[r2SCAN+rVV10] tin molybdenum selenide (SnMoSe₄) (P2/m, no. 10): density of states within about 0.2 eV of the Fermi energy = 0.497 states/eV per atom
[PBE0] Mo2SSe3 (P-3m1), P-3m1 order with 5% unlike pairs: calculated energy band gap = 1.60 eV
[GGA-PBEsol] BaSrTi2O6 (I4mm), +4.5% uniaxial strain along [100]: V/N = 12.5 Å³ per atom
[GGA-PBE] δ-tungsten mononitride (P6̄m2, no. 187) (remark: doubtful: the k-mesh, or the interpolation on it, may be too coarse): density of states within about 0.2 eV of the Fermi energy = 0.520 states/eV per atom
[GGA-PBEsol] Bi3SbSe2Te4, sheet, +1.5% biaxial strain in its plane (remark: doubtful): ionization potential = 5.77 eV
[GGA-PBEsol] LiCuVO4 (Imma), -4.5% biaxial strain in the (010) plane: maximum site-projected spin moment = 0.599 μB, strain energy = 28.09 meV atom⁻¹ [lab value: unstrained LiCuVO4 (orthorhombically distorted inverse spinel, Imma): ordered moment = 0.31 μB (single crystal, for Cu, elastic neutron diffraction)]
[SevenNet-0 (machine-learned potential)] anatase hafnium oxide: lowest ω_opt(Γ) (< 0 if imaginary) = 104.8 cm⁻¹
[GGA-PBEsol] β-SrSi2 (I41/amd): V/N = 22.1 Å³ per atom [lab value: volume = 22.63 Å³/atom (diffraction)]